Calculated properties

Task: estimate the PBE+D3(BJ) result for TaSnSe4 (space group P-3m1) (+3% biaxial strain in the (0001) plane).
Answer: εzz (z normal to the (0001) plane) -1.956 %

Q: What does PBE+D3(BJ) give for TiMo₂WSe₈ (space group P-6m2, hexagonal)?
A: The calculated density is 7.303 g cm⁻³, the mean NN distance is 2.533 Å, the lattice parameter a is 3.314 Å, the unit cell dimension c is 25.23 Å and the mean Ti-site bond distance (CN = 6) is 2.527 Å.

Q: What does PET-MAD-S 1.6 (machine-learned potential) give for GaCuSTe (space group R3m, rhombohedral)?
A: The volume per atom is 23 Å³ per atom.

Q: What does DFT-PBE give for w-BAs?
A: The volume per atom is 14 Å³ per atom.
In the lab, BAs (F-43m) shows a volume of 13.63 Å³/atom (diffraction).

Q: What does DFT-r2SCAN give for β-tridymite SiO₂ (space group P6₃/mmc, hexagonal) (P = 6 GPa)?
A: The ΔV/V is -3.495 %.

Task: estimate the DFT-PBE result for diamond cubic Si.
Answer: bulk modulus 89 GPa
In the lab, Si (Fd-3m) shows a bulk modulus of 97.7 GPa.

Q: What does DFT-r2SCAN give for Ba3HfTi2O9 (space group Pmm2) (-1.2% biaxial strain in the (100) plane) (remark: doubtful)?
A: The reciprocal of the direction-averaged inverse hole effective mass is 1.308 m₀.

Q: What does PBEsol0 give for Zn₂SeTe (space group P3m1, trigonal)?
A: The computed lowest direct bandgap is 2.122 eV.
As measured, ZnSe0.5Te0.5 (alloy, F-43m) has a band gap of 2.12 eV.

Task: estimate the DFT-PBEsol result for CoFeCeGe₂ (space group I-4m2, tetragonal) (+2% (001) biaxial strain, out-of-plane dimension fixed) (remark: doubtful).
Answer: density of states within about 0.2 eV of the Fermi energy 1.292 states/eV per atom and E(ε) − E(0) 12.61 meV atom⁻¹

Task: estimate the GFN1-xTB (tight binding) result for W₄SeS₇ (space group Cm, monoclinic) ((100) plane strained biaxially by -2.4%).
Answer: volume per atom 17 Å³ per atom

Task: estimate the DFT-PBE result for GaAlP₂ (space group F-43m, cubic).
Answer: calculated density 3.154 g cm⁻³, mean NN distance 2.383 Å and lattice parameter a 11.02 Å

Task: estimate the AM05 result for Ni₄Pd₄PtFe₃ (space group Pmm2, orthorhombic).
Answer: net spin moment 1.1 μB per atom

Task: estimate the MACE-MPA-0 (machine-learned potential) result for TiCaB₄C₄ (space group P4/m, tetragonal).
Answer: volume per atom 9 Å³ per atom

Task: estimate the DFT-PBE result for GeSi4C5 (space group P3m1).
Answer: ΔHf -0.1 eV/atom

Task: estimate the DFT (LDA) result for gamma′-Fe₄C.
Answer: net spin moment 1.6 μB per atom

Task: estimate the PW91 result for Zr₂ScKO₆ (space group P4/mmm, tetragonal) (remark: doubtful: it includes the strain energy of another functional's geometry).
Answer: ΔHf -2.9 eV/atom

Task: estimate the WC result for SnCo₂Si (space group Imm2, orthorhombic).
Answer: density of states within about 0.4 eV of the Fermi energy 0.677 states/eV per atom

Task: estimate the DFT-PBE result for YTaO4 (space group P-4m2).
Answer: ΔHf -3.0 eV/atom
When YTaO4 (M' monoclinic, P2/c) is measured, the formation enthalpy is -3.571 eV/atom (powder, 298 K, oxide melt solution calorimetry with literature oxide enthalpies).

Task: estimate the PET-OMat-S (machine-learned potential) result for GeSi₁₁ (space group Cm, monoclinic).
Answer: ΔHf 0.0 eV/atom

Q: What does MACE-MPA-0 (machine-learned potential) give for double perovskite TaBa₂ScO₆ (space group Fm-3m, cubic) (P4/mmm-ordered, unlike-pair fraction 100%)?
A: The volume per atom is 14 Å³ per atom.

Q: What does HSE03 give for Ge7Si5 (space group P3m1)?
A: The computed lowest direct bandgap is 1.057 eV.

Q: What does rev-vdW-DF2 give for 2H-WSe2 (space group P63/mmc)?
A: The volume per atom is 21 Å³ per atom.
As measured, it has a volume of 20.26 Å³/atom (diffraction).

Q: What does PET-OMat-S (machine-learned potential) give for TaBiSe₄ (space group Cm, monoclinic)?
A: The bulk modulus is 16 GPa.

Task: estimate the DFT-PBE result for BaSi (space group Cmcm, orthorhombic) ((001) plane strained biaxially by -1.5%).
Answer: E(ε) − E(0) 3.461 meV atom⁻¹ and mean in-plane stress (negative in compression) -1.194 GPa